Calculated properties

Within GGA-PBE, CaCrO$_2$ (space group P4/mmm, #123) is found to have a volume of 12 Å³/atom. Within GFN1-xTB (tight binding), Al$_3$InP$_4$ (space group P$\bar{4}$3m, #215) ((001) biaxial strain, ε$_∥$ = +1%, ε$_⊥$ = 0) is found to have an energy relative to the unstrained cell of 2.119 meV/atom and a mean in-plane stress, positive in tension of 1.463 GPa. Within GGA-PBEsol, SnGe2 (space group P3m1) is found to have a lattice constant a of 4.225 Å, a lattice constant c of 10.37 Å, a density of 5.470 g/cm³, a mean distance to the nearest neighbour of 2.551 Å and a shortest distance from Sn to another atom of 2.612 Å. Within r²SCAN, SnSi$_7$ (space group R3, #146) is found to have an energy of formation of 0.2 eV/atom. Within optB88-vdW, SrBa$_2$F$_6$ (space group P$\bar{3}$m1, #164) ([0001]–[11$\bar{2}$0] shear strain: +2.25%) (remark: doubtful) is found to have a hole mass (harmonic mean over directions) of 4.913 m_e. Within PBE+U, Ti$_2$CrFeO$_6$ (space group P1, #1) is found to have a lattice constant a of 5.100 Å, a lattice constant b of 5.149 Å and a lattice constant c of 5.522 Å. Pt$_2$Ge (space group P6$_3$/mmc, #194) was studied in GGA-PBE, where its volume equals 16 Å³/atom. Within WC, B2 YRh (remark: doubtful) is found to have a density of states within about 0.2 eV of the Fermi level of 0.560 states/eV per atom and a mean Fermi velocity of 4.792 10⁵ m/s. In the lab, Si3N4 (Fd-3m) shows a band gap of 4.8 eV (cubic spinel, powder, soft X-ray absorption and emission spectroscopy). γ-Si$_3$N$_4$ was studied in HSE06@PBE, where its calculated band gap equals 4.7 eV. GaAlNP (space group R3m, #160) was studied in GGA-PBE, where its energy of formation equals -0.4 eV/atom. Mn$_2$AuIn (space group P4/mmm, #123) was studied in GGA-PBE, where its density of states within about 0.4 eV of the Fermi level equals 0.551 states/eV per atom and its largest spin moment on one atom equals 3.535 μB. Experimentally, Bi2O2Se (I4/mmm) has a formation enthalpy of -437.7 kJ/mol (298 K, temperature dependence of measured decomposition pressure). Within DFT-LDA, Bi$_2$O$_2$Se (space group I4/mmm, #139) is found to have an energy of formation of -1.2 eV/atom. A sheet of HfTiS4 (+2% biaxial strain in its plane) was studied in HSE, where its electron affinity equals 5.4 eV. Within DFT-LDA, MnRuCo2Ge2 (space group P-3m1) is found to have a calculated band gap of 0.0 eV. dhcp Al ([1$\bar{1}$00]–[11$\bar{2}$0] shear strain: +2.25%) was studied in PET-MAD-S 1.6 (machine-learned potential), where its energy relative to the unstrained cell equals 0.829 meV/atom and its shear stress equals 0.778 GPa. ZrWN (space group Cm) was studied in GGA-PBEsol, where its calculated band gap equals 0.0 eV. Measurements on unstrained SiC (4H, P63mc) find a band gap of 3.26 eV (300 K). Within GGA-PBEsol, 18H-SiC ((11$\bar{2}$0) biaxial strain, ε = -2%) is found to have a calculated band gap of 1.6 eV. Within GLLB-SC, BN (space group P6$_3$/mmc, #194) ((0001) biaxial strain, ε = +0.5%) is found to have a mean electron mass of 0.72 m_e. W$_4$Mo (space group R$\bar{3}$m, #166) was studied in GGA-PBEsol, where its lattice constant a equals 4.453 Å, its lattice constant c equals 13.64 Å, its density equals 17.68 g/cm³, its mean distance to the nearest neighbour equals 2.727 Å, its shortest distance from W to its first shell of neighbours equals 2.727 Å and its longest distance from W to its first shell of neighbours equals 2.732 Å. HfSn$_3$O$_8$ (space group Cmmm, #65) (under an applied pressure of 1.5 GPa) was studied in SCAN, where its calculated band gap equals 1.5 eV. Within SevenNet-l3i5+D3(BJ) (machine-learned potential), Ba$_2$Zr$_2$Ti$_3$O$_{12}$ (space group R$\bar{3}$, #148) (+4.5% strain along the [11$\bar{2}$0] axis, no transverse cell relaxation) is found to have an energy relative to the unstrained cell of 18.35 meV/atom and a uniaxial stress, positive in tension of 9.426 GPa. Within SevenNet-l3i5 (machine-learned potential), NaScZr$_2$O$_6$ (space group I$\bar{4}$2m, #121) is found to have an energy of formation of -3.0 eV/atom. Cr (space group Fm$\bar{3}$m, #225) was studied in r²SCAN (remark: doubtful: it includes the strain energy of another functional's geometry), where its energy relative to the bcc structure equals 471.5 meV/atom. Within GGA-PBEsol, PbCdSSe (space group R3m, #160) is found to have a volume of 24 Å³/atom.